Calculated properties

We ran DFT-PBEsol on D022 NbAl3 (remark: without LO-TO splitting) and found that its highest zone-center phonon is 361 cm-1.
When rhombohedral NaAgCl2 in R-3m is calculated with DFT-PBE, the energy relative to the P3m1 order is 1.569 meV/atom.
We ran DFT-r2SCAN on cubic Sn2ScTaO6 in Fm-3m (pressure: 5 GPa) and found that its calculated band gap is 2.20 eV.
As measured, SnO2 (P42/mnm) has a volume of 11.92 Å³/atom (diffraction). We ran PET-OMAD-S+D3(BJ) (machine-learned potential) on anatase-type SnO2 and found that its volume is 13.5 Å³/atom.
We ran DFT-PBE on Pd2NiB3 in Cmcm (+3% uniaxial strain along [010], other dimensions held) and found that its density of states within about 0.4 eV of the Fermi level is 0.325 states/eV per atom.
When orthorhombic HfTa3O8 in Immm is calculated with DFT-PBE, the formation energy is -2.75 eV/atom.
We ran DFT-PBE on Pd4GeSi3 in Pm (-3% biaxial strain in the (010) plane) and found that its density of states within about 0.2 eV of the Fermi level is 0.236 states/eV per atom, its energy relative to the unstrained cell is 12.90 meV/atom and its mean in-plane stress, positive in tension is -4.703 GPa.
When cubic Ti3Ni5 in Im-3m is calculated with SevenNet-l3i5 (machine-learned potential), the lowest optical phonon at the zone centre (negative if imaginary) is -108.6 cm⁻¹.
We ran PET-OMAD-S (machine-learned potential) on GeSi9 in R3m (+1.6% uniaxial strain along [0001]) and found that its volume is 20.5 Å³/atom.
We ran DFT-PBE on MgZnO2 in Pmn21 (-2.4% uniaxial strain along [001], other dimensions held) (remark: without LO-TO splitting) and found that its highest zone-center phonon is 616 cm-1.
We ran DFT-PBEsol on brownmillerite Sr2In2O5 and found that its calculated smallest direct gap is 0.997 eV.
When cubic Ba2PbTiO6 in Fm-3m is calculated with DFT-PBEsol, the shear modulus (Hill average) is 86.27 GPa, the Young's modulus (Hill average) is 216.4 GPa, the elastic constant C11 is 265.3 GPa, the elastic constant C12 is 87.48 GPa, the elastic constant C44 is 84.55 GPa and the Poisson's ratio (Hill average) is 0.254.
When hexagonal TaSiC2 in P63mc is calculated with SevenNet-0 (machine-learned potential) (remark: doubtful: it relaxed to a cell whose proportions differ from the given one's by over 8%), the formation energy is -0.15 eV/atom.
We ran Stillinger-Weber (force field) on rhombohedral ordered ZnTe0.25Se0.75 in R3m (remark: without LO-TO splitting) and found that its highest zone-center phonon is 327 cm-1.
When CdTe (4-coordinated) is measured, the bulk modulus is 42 GPa. When hexagonal CdTe in P63/mmc is calculated with PET-OMAD-S (machine-learned potential), the bulk modulus is 53 GPa.
When trigonal NbSi5C3Ge3 in P3m1 ((0001) biaxial strain, ε = +2.4%) is calculated with DFT-PBE, the lattice constant a is 3.554 Å, the lattice constant c is 18.14 Å, the density is 4.077 g/cm³, the mean distance to the nearest neighbour is 2.082 Å, the shortest distance from C to its first shell of neighbours is 1.864 Å and the longest distance from C to its first shell of neighbours is 2.124 Å.
When orthorhombic ordered Zr0.25Ti0.75S2 in C222 ((001) biaxial strain, ε = -1%) is calculated with DFT-r2SCAN, the longest distance from Zr to its first shell of neighbours is 2.520 Å and the strain normal to the (001) plane is 0.735 %.
When a sheet of InSbTe3 (-1% uniaxial strain along a shortest lattice vector) is calculated with DFT-PBE (remark: doubtful: the cells may differ in a second way, such as a distortion that only some of them made, so their differences needn't come from the stated change), the electron affinity is 4.58 eV.
We ran DFT-PBEsol on trigonal YGa3Al2N6 in P3m1 and found that its volume is 12.0 Å³/atom.
When monoclinic MgZn2O3 in C2/m (ε = +1.6% along [100], all other strain components zero) is calculated with DFT (LDA), the electron effective mass is 0.24 m_e.
When Ni8In2Se in P4/mmm is calculated with DFT (LDA), the density of states within about 0.4 eV of the Fermi level is 0.653 states/eV per atom.
When hexagonal WN in P-6m2 ((0001) biaxial strain, ε = -1%) is calculated with SCAN, the calculated band gap is 0.00 eV.
We ran DFT-PBE on trigonal ordered Sn0.125Si0.375Ge0.5 in P3m1 ((11-20) biaxial strain, ε = -0.5%) and found that its density of states within about 0.2 eV of the Fermi level is 0.025 states/eV per atom.
When a two-dimensional structure of GaTe is calculated with DFT-PBEsol, the electron effective mass is 0.27 m_e.